Relaxed structures from a DFT study of interstitial Fe in Ga2O3 (C2/m)

They can include metastable forms and reference structures, such as a clean host or a free molecule. Learned potentials proposed many of the starting structures, and made any amorphous part.

A periodic cell (FeGa32O48, charge +4, net moment 2 μB), relaxed in DD-RSH-CAM with forces of up to 0.14 eV/Å left:
81
Lattice="7.5168 1.5199 -5.6385 -6.1282 7.5993 -0.0024 4.7396 7.5993 5.6432" pbc="T T T"
O 3.41 6.081 -5.264
Ga 5.348 3.066 -4.666
Ga 5.313 6.06 -4.571
O 7.259 3.054 -4.35
O 1.106 7.582 -4.304
Ga 8.139 4.617 -3.97
Ga 2.035 6.046 -4
Ga 2.015 9.112 -3.931
O 5.027 1.51 -3.58
O 5.062 4.512 -3.41
O 5.011 7.588 -3.441
O 2.667 2.852 -2.17
O 2.496 6.04 -2.225
O 8.56 7.65 -2.245
O 2.569 9.112 -2.199
O 2.482 12.173 -2.219
Ga 4.063 1.5 -2.139
Ga 5.482 7.544 -1.687
Ga 5.477 10.648 -1.728
Ga 5.466 4.454 -1.622
Ga -0.659 6.166 -1.631
O 0.301 4.571 -1.43
O 6.385 12.178 -1.354
O 6.399 6.014 -1.334
O 6.362 9.107 -1.309
O 0.291 7.729 -1.247
O 0.288 10.484 -1.245
Ga 8.308 6.101 -1.084
Ga 2.222 7.565 -1.135
Ga 2.231 10.668 -1.115
Ga 2.194 4.587 -1.003
Ga 8.271 9.095 -0.989
Ga 1.809 1.525 -0.802
O 4.058 4.532 -0.372
O -2.07 6.114 -0.392
O 4.102 7.602 -0.372
O 10.189 9.101 -0.405
O 4.102 10.609 -0.375
O 4.082 13.68 -0.395
O -1.841 9.123 -0.328
Fe -0.01 9.12 -0.012
O 8.173 7.561 0.345
O 1.821 9.117 0.306
O 2.001 3.038 0.353
O 2.047 6.104 0.354
O -4.127 7.632 0.353
O 8.169 10.66 0.395
O 2.046 12.131 0.371
Ga 4.287 9.117 0.786
Ga 3.909 6.053 0.984
Ga 3.882 12.205 1.016
Ga 3.964 15.163 0.971
Ga -2.253 7.573 1.092
Ga -2.243 10.674 1.113
O -0.308 7.758 1.225
O -0.31 10.509 1.228
O -0.295 4.628 1.316
O 5.801 6.069 1.411
O 5.958 9.082 1.448
O 5.782 12.094 1.431
Ga 0.64 6.186 1.605
Ga 6.88 7.511 1.65
Ga 0.636 12.075 1.611
Ga 6.863 10.653 1.673
Ga 2.032 9.141 2.12
O 3.609 4.598 2.207
O 3.431 7.789 2.152
O -2.59 9.127 2.177
O 3.426 10.484 2.176
O 3.636 13.7 2.225
O 1.079 12.141 3.399
O 1.284 15.356 3.446
O 1.077 9.131 3.567
Ga 3.975 7.587 3.951
Ga 3.958 10.73 3.974
Ga -2.06 12.194 3.98
O 4.88 9.158 4.175
O -1.069 13.748 4.192
Ga 0.832 13.637 4.606
Ga 0.75 10.678 4.654
O 2.668 10.681 5.282

A periodic cell (FeGa32O48, charge +4, net moment 4 μB), relaxed in DD-RSH-CAM with forces of up to 0.11 eV/Å left:
81
Lattice="7.5168 1.5199 -5.6385 -6.1282 7.5993 -0.0024 4.7396 7.5993 5.6432" pbc="T T T"
O 3.398 6.075 -5.277
Ga 5.332 3.07 -4.659
Ga 5.294 6.057 -4.587
O 7.238 3.05 -4.331
O 1.084 7.569 -4.276
Ga 8.137 4.589 -3.952
Ga 2.045 6.049 -3.995
Ga 1.969 9.103 -3.906
O 5.034 1.513 -3.558
O 4.989 7.583 -3.46
O 5.023 4.531 -3.434
Ga 3.992 1.495 -2.166
O 2.636 2.869 -2.201
O 2.506 6.042 -2.223
O 8.599 7.639 -2.219
O 2.542 9.102 -2.184
O 2.559 12.204 -2.227
Ga 5.468 4.497 -1.656
Ga 5.482 7.552 -1.714
Ga 5.495 10.653 -1.743
Ga -0.665 6.13 -1.625
O 0.318 4.562 -1.412
O 6.418 6.041 -1.358
O 6.384 9.105 -1.366
O 6.386 12.187 -1.365
O 0.356 10.611 -1.341
Ga 8.317 6.097 -1.056
O 0.304 7.594 -1.082
Ga 2.228 7.55 -1.107
Ga 2.265 10.705 -1.126
Ga 2.213 4.577 -1.025
Ga 8.282 9.1 -0.982
Ga 1.845 1.53 -0.758
O 4.065 4.533 -0.389
O -2.098 6.11 -0.395
O 4.121 7.581 -0.393
O 10.194 9.111 -0.399
O 4.129 10.638 -0.405
O 4.082 13.691 -0.369
O -1.985 9.098 -0.348
Fe 0.007 9.266 -0.057
O 1.982 9.145 0.332
O 1.995 3.046 0.375
O 2.084 6.076 0.37
O -4.187 7.609 0.368
O 8.165 7.577 0.353
O 8.155 10.653 0.384
O 2.056 12.153 0.38
Ga 4.231 9.119 0.717
Ga 3.932 6.046 0.987
Ga -2.358 7.547 1.039
Ga 3.885 12.215 1.037
Ga 3.952 15.168 0.983
Ga -2.256 10.694 1.123
O -0.287 7.614 1.218
O -0.302 4.592 1.326
O -0.354 10.604 1.275
O 5.796 6.079 1.408
O 5.915 9.096 1.393
O 5.775 12.115 1.428
Ga 0.745 6.047 1.647
Ga 6.841 7.537 1.632
Ga 6.825 10.655 1.648
Ga 0.637 12.101 1.624
O 3.567 4.613 2.215
O 3.457 7.777 2.178
O -2.541 9.093 2.152
Ga 2.113 9.158 2.155
O 3.457 10.517 2.205
O 3.624 13.708 2.239
O 1.094 12.14 3.405
O 1.245 15.342 3.423
O 1.048 9.119 3.53
Ga 4 7.585 3.971
Ga 3.994 10.717 3.996
Ga -2.086 12.189 3.981
O 4.91 9.15 4.207
O -1.077 13.726 4.201
Ga 0.747 10.67 4.637
Ga 0.808 13.619 4.586
O 2.666 10.672 5.27
